Calculated properties

Compound & Symmetry & measured & Functional & Remark & Result \\
\hline
scheelite-type YVO4 & I41/a & - & r2SCAN & - & electron DOS mass 4.91 m₀; minimum directional electron effective mass 2.69 m₀; m*$_{e}$ along the heaviest axis 20.64 m₀; splitting between the lowest and next conduction bands at the conduction band minimum 0.29 eV; m*$_{DOS}$,h 5.89 m₀; minimum eigenvalue of the hole effective-mass tensor 2.27 m₀ \\
UThB$_{24}$ & P4/mmm, #123 & - & r2SCAN & - & crystallographic density D$_{x}$ 5.67 g/cc; energy relative to the most stable decomposition products 19 meV/atom; cohesion energy 6.42 eV atom⁻¹; N(E$_{F}$) 0.16 per eV per atom \\
GaLi$_{6}$As$_{3}$ & R-3c, #167 & - & r2SCAN+D4 & - & calculated band gap E$_{g}$ 0.81 eV \\
Tc$_{2}$Mo$_{3}$ & R-3m, #166 & - & r2SCAN+rVV10 & - & magnetic moment 0.00 μB/atom \\
ThOTe & P4/nmm, #129 & density = 9.72 g/cm³ (PbFCl type, X-ray density, X-ray diffraction) & r2SCAN & - & crystallographic density D$_{x}$ 8.52 g/cc; energy relative to the most stable decomposition products -92 meV/atom; cohesion energy 6.58 eV atom⁻¹ \\
BaSrTi2O6 & R3m & BaSrTi2O6 (alloy, Pm-3m): smallest direct gap = 3.96 eV (film, optical transmittance) & HSE06 & - & calculated minimum direct band gap 3.72 eV \\
W$_{2}$AlKO$_{8}$ & P-3m1, #164 & - & r2SCAN & - & crystallographic density D$_{x}$ 4.96 g/cc; energy relative to the most stable decomposition products 11 meV/atom; cohesion energy 6.15 eV atom⁻¹ \\
Co4AlB4 & Immm & - & r2SCAN & the magnetic order is undecided & magnetic moment 0.00 μB/atom \\